Calculations on In3Ga2P5 [I-4m2] with LAK yield an average volume per atom of 24.3 A^3/atom. Calculations on Ta2Ag [P-3m1] with BLYP yield an enthalpy of formation of 0.36 eV atom⁻¹. Calculations on TaGe2 [I4/mmm] (+3% uniaxial strain along [100]) with LDA yield an average volume per atom of 15.7 A^3/atom. Measurements on unstrained TaGe2 (P6222) find a volume of 15.79 Å³/atom (diffraction). With PBE, we obtain for B1 lanthanum monoselenide a D(E) averaged from about 0.2 eV below to about 0.2 eV above E$_{F}$ of 0.643 states/eV per atom, an average Fermi velocity of 6.410 10⁵ m/s, a Hill-averaged shear modulus G$_{H}$ of 32.16 GPa, a VRH-averaged elastic modulus E of 83.58 GPa, a c$_{11}$ of 169.9 GPa and a c$_{12}$ of 19.14 GPa. Calculations on rock-salt MgSe [Fm-3m] with CHGNet 0.3.0 (machine-learned potential) yield a Hill-averaged shear modulus G$_{H}$ of 11.07 GPa, a VRH-averaged elastic modulus E of 31.34 GPa, a c$_{11}$ of 126.6 GPa, a c$_{12}$ of 28.63 GPa, a c$_{44}$ of 1.14 GPa and a Poisson's ratio (Voigt–Reuss–Hill average) of 0.415. Calculations on Ge$_{2}$Ga$_{2}$O$_{5}$ [P$\bar{3}$m1, No. 164] with LDA yield an average volume per atom of 11.4 A^3/atom. With r2SCAN, we obtain for ZrSnSe$_{4}$ [Cmmm, No. 65] (external pressure of 1.5 GPa) a lattice parameter a of 8.936 Å, a lattice parameter b of 9.066 Å, a c-axis lattice parameter of 3.922 Å, a mass per unit volume of 5.497 g/cm³, an average distance from each atom to its closest neighbor of 2.641 Å and a minimum first-shell distance around Se of 2.640 Å. Calculations on AlCu [R-3m] (+0.5% biaxial strain in the (10-10) plane) with PBE yield an average volume per atom of 14.1 A^3/atom. Measurements on unstrained AlCu (C2/m) find a volume of 14.03 Å³/atom (diffraction). With LAK, we obtain for alpha-divanadium pentoxide a harmonic mean of the directional hole effective masses of 2.280 mₑ. Calculations on Cd2SSe [P3m1] (+2% uniaxial strain along [0001]) with PBE+D3(BJ) yield a theoretical band gap of 0.67 eV. Calculations on NbAg [Cmmm, No. 65] (with the lattice vectors of MoAg) with PBEsol yield a Debye temperature Θ$_{D}$ from the average sound velocity of 302.7 K. Calculations on CdHgTe2 [P3m1] (-1% biaxial strain in the (0001) plane) with PET-OMat-S+D3(BJ) (machine-learned potential) yield an average volume per atom of 34.5 A^3/atom. Calculations on CoNiCu2 [P4mm] (-2.4% biaxial strain in the (001) plane) with PBEsol yield a theoretical band gap of 0.00 eV. Calculations on Ni$_{2}$CuAl$_{3}$ [P4mm, No. 99] with MACE-MPA-0 (machine-learned potential) yield a c$_{44}$ of 100.1 GPa and a Poisson's ratio (Voigt–Reuss–Hill average) of 0.386. Calculations on Sn6O [P-31m] with revTPSS (remark: doubtful: it includes the strain energy of another functional's geometry) yield an enthalpy of formation of -0.26 eV atom⁻¹. Calculations on HgSe (mercury(II) selenide) [P3$_{2}$21, No. 154] with HSE06 yield a theoretical smallest direct gap of 1.990 eV. Experimentally, HgSe (F-43m) has a band gap of 0.0 eV (zero-gap material). Calculations on ordered Ba$_{0.5}$Ca$_{0.5}$Ti$_{0.5}$Zr$_{0.5}$O$_{3}$ [F$\bar{4}$3m, No. 216] (with the lattice vectors of SrCaTiZrO$_{6}$) with PBE yield an electron effective mass of 0.61 mₑ. Calculations on BiSbSeTe2 [Imm2] with PBE yield an enthalpy of formation of -0.04 eV atom⁻¹. Calculations on Co3NiGeSi3 [Pm] with r2SCAN yield a D(E) averaged from about 0.2 eV below to about 0.2 eV above E$_{F}$ of 0.329 states/eV per atom. Calculations on tetragonal zinc(II) fluoride (+3% axial strain in the [001] direction) with PBE yield a minimum optical phonon frequency ω$_{min}$ at the Γ point (imaginary modes negative) of 71.79 cm-1, a ⟨ε$_{∞}$⟩ of 2.554, a polarization-averaged long-wavelength refractive index of 1.598 and a double refraction (n$_{e}$ − n$_{o}$) of 0.040. When unstrained ZnF2 (rutile, P42/mnm) is measured, the refractive index is 1.497 (single crystal). Calculations on TiNbRu$_{2}$ [P4/mmm, No. 123] with PBE yield an average volume per atom of 15.2 A^3/atom. Calculations on hcp elemental sodium with PET-MAD-S 1.6 (machine-learned potential) yield an average volume per atom of 37.8 A^3/atom. Experimentally, it has a volume of 37.81 Å³/atom (5 K, diffraction). With SevenNet-0 (machine-learned potential), we obtain for TeMoO$_{6}$ [P4/mbm, No. 127] (remark: without LO-TO splitting) a maximum zone-center phonon frequency (no LO-TO splitting) of 864 cm-1. With PBEsol, we obtain for Ca2In2O5 [Ima2] (remark: doubtful) a harmonic mean of the directional hole effective masses of 0.882 mₑ. With LDA, we obtain for RuFeTe4 [P2/m] a minimum first-shell distance around Fe of 2.496 Å and a maximum distance from Fe to its first-shell neighbors of 2.532 Å. With MACE-MPA-0 (machine-learned potential), we obtain for Ti$_{2}$TaVS$_{8}$ [Cmm2, No. 35] (+0.5% (100) biaxial strain) an average volume per atom of 19.5 A^3/atom. Calculations on ordered OsGe$_{0.25}$Si$_{0.75}$ [R3, No. 146] (-1.5% (11$\bar{2}$0) biaxial strain) with MACE-MPA-0 (machine-learned potential) yield an average volume per atom of 13.6 A^3/atom. With r2SCAN, we obtain for Ti$_{4}$Pt$_{3}$NiGe$_{4}$ [R3m, No. 160] (-1.5% (0001) biaxial strain) a lattice parameter a of 4.091 Å, a c-axis lattice parameter of 41.20 Å, a mass per unit volume of 9.390 g/cm³, an average distance from each atom to its closest neighbor of 2.495 Å, a minimum first-shell distance around Ni of 2.411 Å and a maximum distance from Ni to its first-shell neighbors of 2.487 Å. Calculations on ordered HgSe$_{0.25}$Te$_{0.75}$ [P$\bar{4}$m2, No. 115] with r2SCAN yield a minimum optical phonon frequency ω$_{min}$ at the Γ point (imaginary modes negative) of 10.81 cm-1. With r2SCAN, we obtain for Pt$_{2}$CuAl$_{6}$ [P$\bar{3}$m1, No. 164] (external pressure of 2 GPa) an average volume per atom of 16.4 A^3/atom. Calculations on NaSb [Fm$\bar{3}$m, No. 225] with r2SCAN yield a mass per unit volume of 3.982 g/cm³, an average distance from each atom to its closest neighbor of 3.113 Å, a lattice parameter a of 6.227 Å and a minimum nearest-neighbour distance for Na of 3.113 Å. When NaSb (monoclinic, P21/c) is measured, the density is 4.03 g/cm³ (calculated from crystal structure). Calculations on Sn$_{5}$Ge$_{5}$Si$_{2}$ [Cm, No. 8] (shear strain of +1.8% between the [100] and [010] directions) with PBE+D3(BJ) yield a D(E) averaged from about 0.4 eV below to about 0.4 eV above E$_{F}$ of 0.105 states/eV per atom.